Calculations on Ni2CuSn (Ama2) (+1.2% biaxial strain in the (001) plane) with DFT (PBEsol) yield an electronic DOS in a window of about ±0.2 eV centered on the Fermi energy of 0.592 states/eV per atom, an E_strain of 3.044 meV per atom and a ⟨σ_∥⟩ (tension positive) of 3.110 GPa. Calculations on WMoO6 (Amm2) (-1.5% uniaxial strain along [010]) with DFT (PBE) yield a distance from molybdenum to the furthest atom in its first coordination sphere of 1.901 Å and an average strain perpendicular to the loading direction of 0.436 %. With PBE+D3(BJ), we obtain for ordered Cd0.5Hg0.5Br2 (P-4m2) (+1.5% biaxial strain in the (001) plane) a lattice parameter along the a axis of 4.237 Å, a lattice parameter c of 11.12 Å, a crystallographic density D_x of 5.266 g cm⁻³, an average nearest-neighbor distance of 2.653 Å, a shortest Cd–neighbor distance in the first coordination shell of 2.637 Å and a distance from cadmium to the furthest atom in its first coordination sphere of 2.637 Å. Calculations on AlCr3B4 (Pmmm) with DFT (PBE) yield a cell volume per atom of 9 A^3/atom. As measured, AlCr3B4 (Pmmm) has a volume of 8.83 Å³/atom (diffraction). With DFT (r2SCAN), we obtain for Na2GeO3 (sodium germanate) (Cmc21) (-3% biaxial strain in the (001) plane) a lattice parameter along the a axis of 10.53 Å, a cell length b of 6.022 Å, a lattice parameter c of 5.029 Å, a crystallographic density D_x of 3.471 g cm⁻³, an average nearest-neighbor distance of 1.894 Å and a shortest Ge–neighbor distance in the first coordination shell of 1.713 Å. As measured, Na2GeO3 (Cmc21) has a = 10.85, b = 6.21, c = 4.91 Å (diffraction, on the paper's own axes). As measured, unstrained Na2GeO3 (Cmc21) has a density of 3.31 g/cm³ (295 K). With DFT (PBEsol), we obtain for Ru3Mo (P-6m2) an electronic DOS in a window of about ±0.2 eV centered on the Fermi energy of 0.939 states/eV per atom and a Fermi-surface average of v_F of 4.806 10⁵ m/s. Calculations on GeSc2Se2Te2 (I-4m2) (+0.75% biaxial strain in the (001) plane) with DFT (PBEsol) yield an E_strain of 1.342 meV per atom and a ⟨σ_∥⟩ (tension positive) of 1.167 GPa. Calculations on LiNa2F3 (P-3m1) (-1% biaxial strain in the (0001) plane) with DFT (PBE) (remark: without LO-TO splitting) yield a top zone-centre optical mode of 483 cm^-1. With DFT (PBEsol), we obtain for GaAl2B3N6 (P3m1) an average electron effective mass of 0.59 m₀. Calculations on VHfS4 (P-4m2) with RPBE yield a magnetic moment per atom of 0.2 Bohr magnetons per atom. Calculations on halite (sodium chloride) (on the lattice of AgCl) with DFT (PBEsol) yield a Poisson's ratio (Hill) of 0.289, a longitudinal sound velocity v_l (polycrystalline) of 5.136 km/s, a transverse elastic wave velocity in the polycrystal of 2.796 km/s and an elastic Debye temperature θ_D of 340.8 K. As measured, unstrained NaCl (Fm-3m) has a Poisson's ratio of 0.25 (298 K) and a Debye temperature of 320 K (from elastic constants). As measured, unstrained NaCl (halite, Fm-3m) has a longitudinal speed of sound of 4.51 km/s and a transverse speed of sound of 2.63 km/s (isotropic polycrystalline average). With DFT (PBE), we obtain for TaHfC2 (P2/m) a ΔH_f of -0.9 eV atom⁻¹. With r2SCAN+rVV10, we obtain for Ti2CO2 (I4/mmm) a cell volume per atom of 13 A^3/atom. Calculations on half-Heusler LiZnAs (F-43m) with DFT (PBEsol) yield a bulk modulus B of 60 GPa. Calculations on NiCO3 (nickel carbonate) (R-3c) (-1% uniaxial strain along [11-20]) with DFT (PBEsol) yield a cell volume per atom of 9 A^3/atom. In experiments on unstrained NiCO3 (R-3c), the volume is 9.05 Å³/atom (diffraction). With DFT (PBE), we obtain for TiTa8AlC6 (P-6m2) (-1% uniaxial strain along [11-20]) (remark: doubtful: the cells may differ in a second way, such as a distortion that only some of them made, so their differences needn't come from the stated change) an electronic DOS in a window of about ±0.4 eV centered on the Fermi energy of 0.443 states/eV per atom, a spin polarization near E_F of 4.50 %, a largest atomic spin magnetic moment of 0.348 μB and an E_strain of 0.918 meV per atom.